First-principles data

At the DFT (PBEsol) level, HfTaSi2 in R-3m (-1% uniaxial strain along [11-20]) shows a computed energy gap of 0.00 eV. At the r2SCAN+rVV10 level, HfZrSi2O8 in I-4 shows a computed energy gap of 4.77 eV. According to DFT (PBEsol), PtFeNi₂ in No. 47 (remark: not the ground state) has a computed energy gap of 0.00 eV. According to DFT-LDA, TiGe in No. 216 (remark: doubtful: the gap is so narrow that the bands may be crossed or inverted) has a computed energy gap of 0.09 eV. According to PBE0, GaAlB₂N₄ in No. 6 has a computed energy gap of 5.90 eV. According to GW (G0W0 from LDA), YAlO₃ in No. 156 has a computed energy gap of 4.55 eV. According to DFT-LDA, MnCuAl2 in P4/mmm has a computed energy gap of 0.00 eV. At the HSE06@PBE level, RbLaZr2O6 in Amm2 (+2.4% biaxial strain in the (001) plane) shows a computed energy gap of 5.05 eV. At the DFT (PBEsol) level, HfGeTi₂O₈ in No. 3 (lattice parameters set to HfZrTi₂O₈ values) shows a computed energy gap of 2.71 eV. According to PBE0, InCl₃ in No. 14 has a computed energy gap of 5.08 eV. According to DFT (PBE), Sn₃Ge₃N₈ in No. 6 (under biaxial strain of +2.25% in the (100) plane) has a computed energy gap of 0.41 eV. According to optB86b-vdW, Al₄NbRu₅ in No. 83 (+3% [110]/[001] shear strain) has a computed energy gap of 0.00 eV. At the DFT (PBE) level, H3AlSe3 in P212121 shows a computed energy gap of 1.64 eV. At the SCAN level, AgSbAsI in No. 26 shows a computed energy gap of 0.00 eV. According to DFT (PBEsol), ScCu₂InO₄ in No. 164 (uniaxial strain ε = +2% along [11̄00]) has a computed energy gap of 0.54 eV. According to PW91, cubic SrTiO₃ (7.5 GPa) has a computed energy gap of 1.92 eV. In the lab, SrTiO3 (cubic perovskite, Pm-3m) at ambient pressure shows a band gap of 3.2 eV. According to vdW-DF-cx, SnGe in No. 194 has a computed energy gap of 0.00 eV. According to DFT (PBE), Cs₂GeI₆ in No. 225 has a computed energy gap of 0.00 eV. At the HSE06@PBE level, InGaAl₂O₆ in No. 6 shows a computed energy gap of 4.22 eV. At the DFT (PBE) level, orthorhombic SrZrO₃ in No. 62 shows a computed energy gap of 3.71 eV. According to mBJ, monoclinic Li₂CO₃ (under biaxial strain of +0.8% in the (001) plane) has a computed energy gap of 7.55 eV. Measurements on unstrained Li2CO3 (C2/c) find an optical gap of 7.5 eV (roughly, between 7.1 and 7.6 eV by the onset's assumed shape, at 295 K, by reflection electron energy loss spectroscopy). At the DFT-LDA level, MoSeTe in No. 156 (+4.5% [112̄0]/[0001] shear strain) (remark: doubtful: the gap is so narrow that the bands may be crossed or inverted) shows a computed energy gap of 0.02 eV. According to SCAN, MnIr₃ in No. 63 has a computed energy gap of 0.00 eV. According to B3PW91, PbSiCl₆ in No. 5 has a computed energy gap of 4.95 eV. According to HSE06 hybrid DFT, ZrSe₂ in No. 141 has a computed energy gap of 0.55 eV. When ZrSe2 (P-3m1) is measured, the band gap is 1.18 eV. At the optB88-vdW level, hexagonal HfB₂ shows a computed energy gap of 0.00 eV. Experimentally, it has a band gap of 0 eV (a metal, no gap). At the r2SCAN meta-GGA level, VTe in No. 63 shows a computed energy gap of 0.00 eV. At the r2SCAN+D3(BJ) level, GeSi4C5 in I-4m2 (+2.4% uniaxial strain along [110], other dimensions held) shows a computed energy gap of 1.60 eV. At the PW91 level, GeHf₂O₆ in No. 21 (under biaxial strain of -2% in the (100) plane) shows a computed energy gap of 4.30 eV. According to LAK, cubic PbF₂ has a computed energy gap of 5.02 eV. As measured, it has a band gap of 5.0 eV (CaF2 type, approximate). According to DFT-LDA, Cd₂STe in No. 166 has a computed energy gap of 0.00 eV. According to PBE0, AlVO₄ in No. 113 (16 GPa) has a computed energy gap of 2.82 eV.